Computed values

Crystal	Symmetry	System	Method	Remark	Calculated VBM–CBM gap [eV]	experimental value
Cd1 Cl6 Cs2 Pd1	I4/mmm	-	DD-r2SCANH with spin-orbit coupling	-	2.45	-
ThNF	R-3m	-	HSE06	-	3.27	band gap 3.0 eV (approximate experimental value)
Lu2Co15Cd2	R-3m	-	r2SCAN	-	0.00	-
Ga1 O3 Sc1	R-3	-	PBE	-	4.25	-
Sr3Er2O6	R-3c	-	HSE06	4f levels left out	5.17	-
LaWOs3B4	Pc	-	PBE	-	0.00	-
K6 O4	C2/m	-	HSE06	-	3.37	-
KPtBi	Pnma	no spin	r2SCAN	-	0.00	-
As1 Li1 Na2 S4	I-42m	-	HSE06	-	3.00	-
antiperovskite Sr3SbN	-	-	DD-RSH-CAM with spin-orbit coupling	-	0.99	band gap 1.15 eV (powder, diffuse reflectance)
Mn2 Na3 O12 Sb3	R3	-	r2SCAN+U	-	1.76	-
Li4 S4 Si1	C2/c	-	TASK	-	4.78	-
Bi1 C2 Li1 O6	C2	-	HSE06	-	5.58	-
La2 O13 Si2 Ti3	P1	-	HSE06	-	3.99	-
cubic perovskite KTaO3	-	-	r2SCANh	-	3.43	band gap 3.42 eV
Li5 Lu1 Nd4 S8 Se2	R-3m	-	HSE06	4f levels left out	2.19	-
Ga1 Ir1 Nb1	F-43m	-	PBE	-	0.00	-
BiHgO2Cl	P4/nmm	-	HSE06	-	2.34	-
Ga12 Lu4 Pd1	Im-3m	-	r2SCAN	-	0.00	-
KPt2S3	R-3m	-	HSE06	-	2.08	-
Rh2GeS3	P21	-	PBE	-	0.00	-
Li1 O3 P1	Cc	-	HSE06	-	7.64	-
Ca2ScSbO6	R3	-	r2SCANh	-	5.77	-
In4 Tb1 Te5	P3m1	-	r2SCAN+rVV10	4f levels left out	0.00	-